Relaxed structures from a DFT study of 3C-SiC (F-43m) with Cd on 3.12% of the Si sites (1.5×10²¹ cm⁻³); periodic array of neutral dopants, at the undoped r2SCAN lattice

They can include metastable forms, forms that only their symmetry keeps from distorting, and reference structures, such as a clean host or a free molecule. Many lattices were held, and may come from another functional.

A doped cell (32 C, 1 Cd and 31 Si atoms, net moment 2 μB), relaxed in r2SCAN on the undoped crystal's lattice:
64
Lattice="8.7134 0 0 0 8.7134 0 0 0 8.7134" pbc="T T T"
Si 2.2 2.203 0.001
Si 6.509 6.513 0.001
C 5.442 1.091 1.089
C 3.285 3.288 1.093
C 7.621 3.271 1.089
C 1.088 5.445 1.088
C 5.424 5.428 1.093
C 3.267 7.624 1.088
C 1.242 1.246 1.243
C 7.466 7.47 1.243
Si 2.2 0.004 2.2
Si 0 2.203 2.2
Si 4.356 2.183 2.179
Si 2.179 4.36 2.179
Si 6.53 4.356 2.18
Si 4.353 6.533 2.179
Si 8.709 6.513 2.2
Si 6.509 8.712 2.2
C 3.285 1.096 3.285
C 7.621 1.092 3.267
C 1.093 3.288 3.285
C 5.443 3.27 3.267
C 3.266 5.446 3.267
C 7.616 5.428 3.285
C 1.088 7.624 3.267
C 5.424 7.62 3.285
Si 4.355 0.001 4.355
Si 8.711 0.001 4.355
Si 2.179 2.182 4.356
Si 6.53 2.182 4.353
Si 4.355 4.358 4.355
Si 8.711 4.358 4.355
Si 2.179 6.533 4.353
Si 6.53 6.533 4.357
C 1.088 1.091 5.442
C 5.424 1.096 5.424
C 3.266 3.269 5.443
C 7.617 3.288 5.424
C 1.093 5.427 5.424
C 5.443 5.446 5.443
C 3.285 7.62 5.424
C 7.621 7.624 5.442
Si 6.509 0.003 6.509
Si 4.353 2.182 6.53
Si 8.709 2.203 6.51
Si 2.179 4.356 6.53
Si 6.53 4.359 6.53
Si 0.001 6.512 6.51
Si 4.356 6.533 6.53
Si 2.2 8.712 6.51
C 7.466 1.247 7.467
C 1.242 7.47 7.467
C 3.267 1.091 7.621
C 1.088 3.271 7.621
C 5.424 3.288 7.617
C 3.285 5.427 7.617
C 7.621 5.445 7.621
C 5.442 7.624 7.621
Si 4.354 0.001 8.711
Cd 8.712 0.001 8.711
Si 6.509 2.203 8.709
Si 4.354 4.358 8.712
Si 8.711 4.358 8.711
Si 2.2 6.513 8.709
